DFT results

Compound; Symmetry; Case; Theory; Remark; Result; experimental value
HgPbO3; R3c; -; LDA; -; bulk modulus B0 135 GPa; -
orthorhombic La₃Cd₂Sn₂; Immm, No. 71; -; rev-vdW-DF2; -; electronic DOS in a window of about ±0.4 eV centered on the Fermi energy 0.899 states/eV per atom; -
zinc monoxide; -; ε_biax = +2.4% in the (101̄0) plane; HSE; doubtful; E_strain 8.736 meV atom⁻¹; -
rhombohedral CsBaF₃; R3c, No. 161; -; HSE; without LO-TO splitting; highest-frequency Γ mode without LO–TO splitting 369 cm⁻¹; -
rhombohedral Pd₃Si₂; R3̄m, No. 166; ε_biax = -2.4% in the (0001) plane; TM; -; "electronic DOS in a window of about ±0.2 eV centered on the Fermi energy 0.456 states/eV per atom; avg. in-plane stress (+ = tension) -8.180 GPa"; -
2H-barium nickel trioxide; -; ε_biax = -1.5% in the (101̄0) plane; GGA-PBEsol; -; average volume per atom 12.6 Å3/atom; unstrained BaNiO3 (P63/mmc): volume = 13.20 Å³/atom (diffraction)
cubic Dy₂CuAu; Fm3̄m, No. 225; +3% [110]/[001] shear strain; GGA-PBEsol; doubtful; "electronic DOS in a window of about ±0.2 eV centered on the Fermi energy 3.952 states/eV per atom; E_strain -50.57 meV atom⁻¹"; -
orthorhombic La₆Cu₃Ni; Amm2, No. 38; uniaxial strain ε = -0.5% along [010]; r2SCAN+SOC; -; electronic DOS in a window of about ±0.2 eV centered on the Fermi energy 0.955 states/eV per atom; -
monoclinic SrPtP₂; P2/m, No. 10; at the lattice parameters of SrPtAs₂; HSE; -; electronic DOS in a window of about ±0.2 eV centered on the Fermi energy 0.052 states/eV per atom; -
hexagonal baria; P6₃/mmc, No. 194; P = 4 GPa; M08-HX; -; calculated minimum direct energy gap 5.006 eV; BaO (NaCl type, Fm-3m) at ambient pressure: smallest direct gap = 3.98 eV (single crystal, 2 K, direct gap at X point)
tetragonal TiTaWPt; P4mm, No. 99; -; HSE; -; "electronic DOS in a window of about ±0.2 eV centered on the Fermi energy 0.493 states/eV per atom; Fermi-surface average of vF 4.523 10⁵ m/s"; -
YPd6Sb; P4/mmm; -; MACE-MPA-0 (machine-learned potential); -; average volume per atom 17.2 Å3/atom; -
tetragonal Y₂RhSi₂; P4/mbm, No. 127; -; r²SCAN; -; average volume per atom 19.1 Å3/atom; -
Ti₂GeC MAX phase; P6₃/mmc, No. 194; -; HSE; -; calculated electronic band gap 0.00 eV; band gap = 0 eV (a metal, no gap)
monoclinic BaSr₂Ca₂Te₅; C2/m, No. 12; -; MACE-MPA-0 (machine-learned potential); -; average volume per atom 37.1 Å3/atom; -
cubic nickel monogermanide; P2₁3, No. 198; -; LDA; -; average volume per atom 12.3 Å3/atom; NiGe (Pnma): volume = 13.40 Å³/atom (diffraction)
orthorhombic yttrium indate; -; -; HSE; -; calculated electronic band gap 4.30 eV; YInO3 (P63cm): band gap = 3.8 eV (powder, diffuse reflectance edge)
trigonal GaAl₂N₃; P3m1, No. 156; ε_biax = +1% in the (0001) plane; MS-PBEl; -; calculated minimum direct energy gap 3.055 eV; GaAl2N3 (alloy, P63mc): band gap = 4.87 eV (film, optical transmittance and reflectance)
rhombohedral Ca₂AuO₂Cl; R3̄m, No. 166; -; PET-MAD-S 1.6 (machine-learned potential); -; "Hill-averaged shear modulus GH 22.57 GPa; VRH Young's modulus 60.53 GPa; elastic stiffness coefficient c11 99.92 GPa; elastic stiffness coefficient c12 51.15 GPa; elastic stiffness coefficient c13 39.77 GPa; elastic stiffness coefficient c33 109.6 GPa"; -
tetragonal CdTl₂Cl₂; I4/mmm, No. 139; -; LDA; -; direction-averaged hole mass mh (harmonic mean) 0.616 m_0; -
orthorhombic LiSi₂As₃; Imm2, No. 44; -; HSE; -; calculated electronic band gap 0.68 eV; -
orthorhombic Y₂S₂Se; Immm, No. 71; -; r²SCAN; -; "transverse acoustic velocity vT in polycrystalline form 2.699 km s⁻¹; Debye temperature (elastic) 296.3 K"; -
PbHgSTe; Cm; -; GGA-PBEsol; -; lowest zone-center optical phonon frequency (negative if imaginary) -41.18 cm⁻¹; -
tetragonal ordered Ga₀.₅Al₀.₅P; P4̄m2, No. 115; uniaxial strain ε = +3% along [100]; GGA-PBEsol; without LO-TO splitting; highest-frequency Γ mode without LO–TO splitting 433 cm⁻¹; -